Calculated properties

L10 NbIr; r²SCAN; lattice parameter a: 2.860 angstrom; lattice parameter c: 3.874 angstrom; vs observed: a = 2.848, c = 3.863 Å (diffraction)
tetragonal Mn2FePdNi2 (#99); r²SCAN; lattice parameter a: 2.787 angstrom; lattice parameter c: 9.933 angstrom; D_calc: 8.381 g/cc; mean nearest-neighbour (NN) spacing: 2.539 angstrom; average distance from Ni to its 12 nearest neighbors: 2.607 angstrom